DFT results

According to DFT-r2SCAN, distrontium iridium tetroxide in I4/mmm has a spin polarisation near the Fermi level of -51.83 %, an elastic constant C13 of 69.72 GPa, an elastic constant C33 of 268.4 GPa, an elastic constant C44 of 61.42 GPa, a largest spin moment on one atom of 0.492 μB and a Poisson's ratio (Hill average) of 0.301. Measurements on Sr2IrO4 (tetragonal layered perovskite, I41/acd) find an ordered moment of 0.36 μB (single crystal, for Ir, single-crystal neutron scattering).

At the HSEsol level, CoOs4Hf5 in P4/mmm (-3% (001) biaxial strain) (remark: doubtful) shows a spin polarisation near the Fermi level of 30.86 %.